Compound & Symmetry & Case & Functional & Remark & E$_{vac}$ − E$_{CBM}$ [eV] & lab value \\
\hline
CdZnS$_2$(11$\bar{2}$0) surface & R3m & 5.9 Å thick film & PBEsol & - & 3.90 & - \\
Cs$_2$HF(11$\bar{2}$0) surface & R$\bar{3}$m & 4.4 Å thick film & HSE06@PBE & - & 0.63 & - \\
K$_2$Au$_2$GeSe$_4$(010) surface & Fddd & 7.0 Å thick film & LDA & - & 3.45 & - \\
SiGe(001) surface & Pmma & hydrogen-terminated film, 22.0 Å thick & MS2 & - & 3.76 & - \\
In$_2$SeS & R3m & two-dimensional structure, 1 ML & HSE06@PBE & doubtful & 4.30 & - \\
CuPt-ordered InAlP$_2$(11$\bar{2}$0) surface & R3m & 6.0 Å thick film & PBEsol & - & 4.94 & - \\
LiSbSe2 & P21/m & (010) surface, 14.4 Å film & revPBE+D3(BJ) & - & 4.43 & - \\
MgBeO2 & P3m1 & (11-20) surface, 4.5 Å film & HSE06@PBE & - & 1.88 & - \\
InGaAlP$_3$(11$\bar{2}$0) surface & P3m1 & 7.9 Å thick film & WC & - & 4.11 & - \\
tungsten disulfide & P6$_3$/mmc & two-dimensional structure, 5 monolayers & LDA & - & 4.01 & WS2 (R3m): electron affinity 3.62 eV (film, 1 layer, inverse photoemission with UPS) \\
H2NiO2 & P-3m1 & sheet, 1 layer & LDA & - & 1.11 & - \\
zinc blende aluminum arsenide(110) surface & F$\bar{4}$3m & 4.1 Å thick film & PBE & - & 3.69 & AlAs (F-43m): electron affinity 3.5 eV (300 K) \\
2H-tungsten ditelluride & P6$_3$/mmc & two-dimensional structure, 3 monolayers & r2SCAN & - & 3.70 & - \\
H$_4$FeMnO$_4$ & P2/m & two-dimensional structure, 1 ML & HSE06 & not the ground state & 1.13 & - \\
In$_3$GaP$_4$(11$\bar{2}$0) surface & R3m & 8.2 Å thick film & PBE+D3 & - & 3.75 & - \\
In$_3$NP$_2$(11$\bar{2}$0) surface & P3m1 & 3.9 Å thick film & LDA & - & 4.09 & - \\
Al$_4$P$_2$AsSb(11$\bar{2}$0) surface & R3m & 4.1 Å thick film & HSE06 & - & 3.48 & - \\
Pb$_4$S$_3$O & - & two-dimensional structure & PBEsol & - & 3.10 & - \\
BiSbSe$_3$(100) surface & Pnma & 11.6 Å thick film & PBEsol+D3(BJ) & doubtful: the k-points may have missed a band edge, or a crossing of bands & 4.30 & - \\
SrInAl$_2$Sb(11$\bar{2}$0) surface & P3m1 & 4.5 Å thick film & LDA & - & 3.66 & - \\
bismuth telluride & R$\bar{3}$m & two-dimensional structure, 2 monolayers & PBE+D3(BJ) & - & 4.42 & Bi2Te3 (R-3m): electron affinity 5.2 eV \\
GaAl$_5$P$_2$As$_4$(010) surface & Cm & 12.0 Å thick film & HSE06@PBE & - & 4.00 & - \\
ScCuTe$_2$(11$\bar{2}$0) surface & P3m1 & 8.5 Å thick film & HSE03 & - & 3.75 & - \\
magnesium metasilicate(100) surface & C2/m & 10.3 Å thick film & PBE & - & 3.26 & - \\